DFT results

With PBE+D3(BJ), we obtain for a 2D form of monoclinic WMoS2Se2 in No. 6 (2-layer slab) an electron affinity (EA) of 3.99 eV. Calculations on a 2D form of rhombohedral Bi2Te2S in No. 160 (number of layers: 1) with GGA-PBEsol (remark: doubtful) yield an electron affinity (EA) of 4.18 eV. Calculations on the (100) surface of orthorhombic zinc silicon nitride (13.1 Å thin film) with GGA-PBEsol yield an electron affinity (EA) of 3.52 eV. With GGA-PBE, we obtain for the (11-20) surface of hexagonal InScSe3 in No. 194 (8.6 Å thin film) an electron affinity (EA) of 4.20 eV. With r²SCAN, we obtain for the (110) surface of indium phosphide (22.8 Å thin film) an electron affinity (EA) of 4.13 eV. Measurements on it find an electron affinity of 4.4 eV ((110) face, derived from the photoelectric threshold). Calculations on a sheet of Pt4SeS7 in P3m1 (2 layers) with PBE+D3(BJ) (remark: doubtful) yield an electron affinity (EA) of 4.88 eV. With GGA-PBEsol, we obtain for the (11-20) surface of rhombohedral GaAl3O6 in No. 148 (4.8 Å thin film) an electron affinity (EA) of 4.02 eV. Calculations on the (100) surface of orthorhombic SrCu2O3 in No. 59 (4.0 Å thin film) with r2SCAN+D4 yield an electron affinity (EA) of 4.37 eV. Calculations on the (11-20) surface of wurtzite gallium arsenide (10.0 Å thin film) with GGA-PBEsol yield an electron affinity (EA) of 3.93 eV. In the lab, GaAs (F-43m) shows an electron affinity of 4.07 eV (300 K). Calculations on the (010) surface of orthorhombic tantalum pentoxide in No. 65 (19.4 Å thin film) with LDA yield an electron affinity (EA) of 5.06 eV. Experiment gives Ta2O5 (phase not stated) an electron affinity of 3.3 eV. With PBE+D3(BJ), we obtain for a 2D form of monoclinic WMo2S6 in No. 8 (number of layers: 1) an electron affinity (EA) of 4.15 eV. With PBE+D3, we obtain for the (11-20) surface of rhombohedral potassium nitrate in No. 160 (11.0 Å thin film) an electron affinity (EA) of 2.94 eV. Calculations on a sheet of ZrSn3S8 in C2/m (2 layers) with rev-vdW-DF2 yield an electron affinity (EA) of 6.09 eV. Calculations on the (11-20) surface of wurtzite mercury telluride (6.9 Å thin film) with HSE yield an electron affinity (EA) of 3.77 eV. In experiments on HgTe (F-43m), the electron affinity is 5.5 eV. With rev-vdW-DF2, we obtain for a 2D form of rhombohedral GeBiSbTe4 in No. 160 (number of layers: 1) (remark: doubtful) an electron affinity (EA) of 4.96 eV. With GGA-PBEsol, we obtain for the (11-20) surface of hexagonal lanthanum oxide (3.9 Å thin film) an electron affinity (EA) of 1.32 eV. When La2O3 (P-3m1) is measured, the electron affinity is 1.9 eV. With PBE0@PBE, we obtain for a 2D form of In2GaSe2S (remark: doubtful) an electron affinity (EA) of 3.88 eV. With HSE, we obtain for the (001) surface of monoclinic titanium orthosilicate in No. 4 (4.8 Å thin film) an electron affinity (EA) of 4.94 eV. Calculations on a 2D form of tetragonal SrBiS2F in No. 129 (2-layer slab) with HSE06@PBE yield an electron affinity (EA) of 4.34 eV. Calculations on the (11-20) surface of HgSnN2 in P3m1 (7.1 Å film) with GGA-PBEsol yield an electron affinity (EA) of 5.20 eV. Calculations on a 2D form of Sb2SeTe2 with WC (remark: doubtful) yield an electron affinity (EA) of 4.71 eV. Calculations on the (11-20) surface of Sn3SSeTe in P3m1 (6.4 Å film) with GGA-PBEsol yield an electron affinity (EA) of 4.13 eV. Calculations on C substituting for N in a sheet of BN (6.25% C) with GGA-PBEsol yield an electron affinity (EA) of 5.11 eV. Calculations on the (10-10) surface of MgZnO2 in R-3m (3.5 Å film) with HSE06@PBE yield an electron affinity (EA) of 3.87 eV.